DFT-r2SCAN predicts that orthorhombic ZnCuHf₂Ge₂ (No. 26) has a mass density of 10.79 g/cm³, an E_compound − E_competing phases of 47 meV per atom, a cohesive energy (E_coh) of 4.79 eV/atom and a total DOS at the Fermi energy of 0.32 per eV per atom.
DFT-PBEsol gives orthorhombic La₃NTe (No. 62) (remark: the magnetic order is undecided) a maximum local magnetic moment of 0.05 μB, a Js of 0.04 T and a Fermi-level spin polarization magnitude of 19 %.
DFT-r2SCAN gives Zn2Ta2NF11 (Cmmm) an EST (hole) of 1.51 eV and a hole polaron level depth (ε_pol − E_VBM) of 3.08 eV.
r2SCAN+rVV10 gives cubic GaSb a modulus of rigidity of 35 GPa and a Young's modulus of 87 GPa. Experiment gives it a shear modulus of 34.2 GPa (isotropic average of measured elastic constants) and a Young's modulus of 76 GPa (cubic, 298 K).